DFT results

When V2ReS6 (space group Cm) (+0.75% uniaxial strain along [010]) is calculated with HSEsol+SOC, the theoretical band gap is 0.0 eV.
We ran optB88-vdW on W4S4Te3Se (space group Cm) and found that its theoretical band gap is 0.2 eV.
We ran MGGAC on Pt5Cu (space group P-62m) and found that its theoretical band gap is 0.0 eV.
We ran DFT (PBEsol) on Ba2TiTaO6 (space group Fm-3m) (at 4.5 GPa) and found that its theoretical band gap is 0.0 eV.
When W3NbSe7Te (space group P3m1) is calculated with HSE12, the theoretical band gap is 0.0 eV.
We ran HSEsol on Lu2O2Se (space group P-3m1) and found that its theoretical band gap is 2.9 eV.
When TlAsP2S6 (space group P2_1) is calculated with DFT-LDA, the theoretical band gap is 2.1 eV.
When Ga5FeZr6 (space group Immm) is calculated with DFT (PBEsol), the theoretical band gap is 0.0 eV.
We ran HSE06 hybrid DFT on Cs2SiH6 (space group Fm-3m) (-2% uniaxial strain along [001]) and found that its theoretical band gap is 3.4 eV.
When PtS (space group P4_2/m) is calculated with DFT (PBEsol), the theoretical band gap is 0.2 eV. As measured, PtS (tetragonal, B17, P42/mmc) has a band gap of 0.64 eV (polycrystal, thermal gap, p-type).
When Ag2HgSiS3Se (space group Cm) is calculated with M11, the theoretical band gap is 5.9 eV.
We ran HSEsol on Hg3CdGe2Si2P8 (space group C2) (fixed CdHg3Sn2Si2P8 cell) and found that its theoretical band gap is 0.0 eV.
We ran r2SCAN meta-GGA on cubic GaV4S8 (-1.5% biaxial strain parallel to (001)) and found that its theoretical band gap is 0.0 eV. Measurements on unstrained GaV4S8 (cubic lacunar spinel, F-43m) find a band gap of 0.26 eV (single crystal, 300 K, infrared reflectivity).
We ran r2SCAN meta-GGA on Mo5Ta3 (space group Imm2) (-1% biaxial strain parallel to (100)) and found that its theoretical band gap is 0.0 eV.
When Ta2Nb2VN5 (space group P-6m2) (+3% biaxial strain in the (0001) plane) is calculated with r2SCAN meta-GGA, the theoretical band gap is 0.0 eV.
When TiPt2S2Se4 (space group Cm) (on the lattice of ZrPt2S2Se4) is calculated with HSE06+D3, the theoretical band gap is 1.2 eV.
When NiZnAs (space group F-43m) is calculated with HSE06 hybrid DFT, the theoretical band gap is 0.0 eV.
When Nb3Ta2Te4 (space group Cm) is calculated with HSE06 hybrid DFT, the theoretical band gap is 0.0 eV.
When LaOsSbO6 (space group P312) is calculated with PBE0, the theoretical band gap is 1.1 eV.
When Ruddlesden-Popper TiSr2O4 is calculated with r2SCAN meta-GGA, the theoretical band gap is 2.4 eV. Experimentally, it has a band gap of 3.52 eV (powder, 295 K, diffuse reflectance).
When PbPd5P (space group P4/mmm) is calculated with DFT-LDA, the theoretical band gap is 0.0 eV.
When XeC2O4F2 (space group C2/m) (at 1 GPa) is calculated with HSE06+D3(BJ), the theoretical band gap is 5.4 eV.
When Ru7Ni (space group Fm-3m) is calculated with vdW-DF, the theoretical band gap is 0.0 eV.
When C12H12Br2Cl2CuN2 (space group P-1) is calculated with DFT-LDA (remark: doubtful: the cells may be in different spin or electronic states, so their differences needn't come from the stated change), the theoretical band gap is 0.0 eV.
When Ni3MnSc2 (space group Cmmm) (uniaxial strain ∥ [001]: +0.8%) is calculated with PBEsol+DMFT, the theoretical band gap is 0.0 eV.
When Pt3SnTe8 (space group P-3m1) is calculated with r²SCAN-L, the theoretical band gap is 0.0 eV.
We ran HSE06 hybrid DFT on In4Ir (space group Im-3m) (fixed CoIn4 cell) and found that its theoretical band gap is 0.0 eV.
We ran PBE0 on ordered Cd0.75Hg0.25Se (space group Pm) and found that its theoretical band gap is 1.8 eV.
When InAlMgSiO6 (space group R3) is calculated with PBE0, the theoretical band gap is 6.2 eV.
When CuNi2Pd4Co (space group P4mm) is calculated with DFT-LDA, the theoretical band gap is 0.0 eV.
When Ag4SiCO6 (space group Pm) is calculated with HSE06 hybrid DFT, the theoretical band gap is 1.3 eV.
When Ag4Fe2Sn2Se7S (space group Pm) is calculated with HSE06 hybrid DFT, the theoretical band gap is 1.2 eV.